{"formula": "Ca3MgSi6", "sg": "Pm", "xc": "rSCAN", "remark": "doubtful: it includes the strain energy of another functional's geometry", "formation energy [eV per atom]": -0.12}
{"formula": "In4AsSb3", "sg": "Pc", "xc": "optPBE-vdW", "remark": "doubtful: it includes the strain energy of another functional's geometry", "formation energy [eV per atom]": -0.11}
{"formula": "MoSi2-type Zr2Pd", "sg": "I4/mmm", "xc": "r2SCAN meta-GGA", "formation energy [eV per atom]": -0.51}
{"formula": "monoclinic TiTa2NbS8", "sg": "#10", "xc": "rVV10", "formation energy [eV per atom]": -1.23}
{"formula": "TaNb2MoC4", "sg": "P-1", "case": "P-1 order", "xc": "r2SCAN meta-GGA", "formation energy [eV per atom]": -0.53}
{"formula": "cubic Ni2AuSn", "sg": "#216", "xc": "r2SCAN meta-GGA", "formation energy [eV per atom]": 0.08}
{"formula": "rhombohedral Zr4CrN5", "sg": "#166", "xc": "r2SCAN meta-GGA", "formation energy [eV per atom]": -1.72}
{"formula": "tetragonal Rh4CoAl5", "sg": "#123", "xc": "r2SCAN meta-GGA", "formation energy [eV per atom]": -1.04}
{"formula": "Cu2HgGeS3Se", "sg": "Cm", "xc": "HSE06 hybrid DFT", "formation energy [eV per atom]": -0.38}
{"formula": "Hf2TiSe6", "sg": "R-3", "xc": "r2SCAN+D3(BJ)", "formation energy [eV per atom]": -1.47}
{"formula": "rhombohedral In4AlAsSb4", "sg": "#160", "xc": "PET-OMAD-S (machine-learned potential)", "formation energy [eV per atom]": -0.10}
{"formula": "monoclinic C20F18", "sg": "#5", "xc": "PBEsol+D3(BJ)", "remark": "doubtful: it includes the strain energy of another functional's geometry", "formation energy [eV per atom]": -0.84}
{"formula": "tetragonal Ag2TlFeS4", "sg": "#82", "xc": "r2SCAN meta-GGA", "formation energy [eV per atom]": -0.30}
{"formula": "CoCu5", "sg": "P2/m", "xc": "DFT (PBEsol)", "formation energy [eV per atom]": 0.08}
{"formula": "alpha-CdSO4", "xc": "r2SCAN meta-GGA", "remark": "doubtful: it includes the strain energy of another functional's geometry", "formation energy [eV per atom]": -1.57, "experiment": "formation enthalpy -933.2 kJ/mol, or -1.612 eV/atom (powder, standard thermochemical table)"}
{"formula": "Zr2IrAu", "sg": "Pmc21", "xc": "AM05", "remark": "doubtful: it includes the strain energy of another functional's geometry", "formation energy [eV per atom]": -0.71}
{"formula": "V4Ru4Zn3Cu", "sg": "I4mm", "xc": "DFT-LDA", "remark": "doubtful: it includes the strain energy of another functional's geometry", "formation energy [eV per atom]": -0.24}
{"formula": "monoclinic ZrGa2F8", "sg": "#12", "xc": "PET-MAD-S 1.6 (machine-learned potential)", "formation energy [eV per atom]": -3.19}
{"formula": "cubic WGaBr6", "sg": "#216", "xc": "r2SCAN+SOC", "formation energy [eV per atom]": -0.63}
{"formula": "V2MoTiN4", "sg": "P-6m2", "xc": "WC", "remark": "doubtful: it includes the strain energy of another functional's geometry", "formation energy [eV per atom]": -1.13}
{"formula": "cubic LiZrRhPb", "sg": "#216", "xc": "PET-OMat-S (machine-learned potential)", "formation energy [eV per atom]": -0.51}
{"formula": "monoclinic Nb4Co3Ni3Ti2", "sg": "#6", "xc": "r2SCAN meta-GGA", "formation energy [eV per atom]": -0.19}
{"formula": "orthorhombic VCu2", "sg": "#71", "xc": "r2SCAN meta-GGA", "formation energy [eV per atom]": 0.13}
{"formula": "trigonal In2BN2Sb", "sg": "#156", "xc": "PET-OMAD-S (machine-learned potential)", "remark": "doubtful: it includes the strain energy of another functional's geometry", "formation energy [eV per atom]": 0.25}